Simulation summary

[PBE] AlB2-type VB2, ε_[1-100] = -1.6%, uniaxial: volume = 7.8 Å³ per atom [measured: unstrained VB2 (P6/mmm): volume 7.93 Å³/atom (295 K, diffraction)]
[HSE06@PBE] β-BiI: calculated smallest direct gap = 1.180 eV [measured: band gap 0.12 eV (at 316 K, by angle-resolved photoemission, on a single crystal)]
[PET-OMat-S+D3(BJ) (machine-learned potential)] Cd2PI (R3m, rhombohedral) (remark: without LO-TO splitting): highest zone-center phonon frequency = 305 cm⁻¹
[HSE06@PBE] BiSbSe3, sheet (remark: doubtful): electron affinity = 4.92 eV
[PBEsol] rutile TiO2 (P42/mnm), -1% uniaxial strain along [100]: static dielectric constant = 402.5 [measured: unstrained TiO2 (rutile, P42/mnm): static permittivity 100 (298 K)]
[PW91] ordered Zr0.5Ti0.5O2 (P21/m, monoclinic) (remark: doubtful: it includes the strain energy of another functional's geometry): formation energy = -3.23 eV per atom [measured: ZrTiO4 (Pbcn): formation enthalpy -2024.1 kJ/mol (298 K)]
[PBE] Pt3PdSi4 (Pm, monoclinic), ε_[100] = +2%, uniaxial: longest distance from Si to its first shell of neighbours = 2.903 Å, mean transverse strain = -0.599 %
[PBE] Ru6MoSi6 (P6/mmm, hexagonal), cell parameters taken from Co6MoSi6 (remark: doubtful: the average over energy may be far from the value at the Fermi level itself, and can even change the other way): density of states within about 0.4 eV of the Fermi level = 0.661 states/eV per atom
[PBE+D3] In2PAs (P-4m2), +1.2% biaxial strain in the (001) plane: energy relative to the unstrained cell = 1.725 meV/atom, mean in-plane stress, positive in tension = 0.825 GPa
[GFN1-xTB (tight binding)] ordered Ga0.75In0.25As (P3m1, trigonal): volume = 24.3 Å³ per atom
[PBE] η-carbide Mo6Ni6C: volume = 12.4 Å³ per atom
[vdW-DF] MnAuNiIn (F-43m, cubic), applied [110]–[001] shear of +2.25%: net magnetic moment = 1.00 μB per atom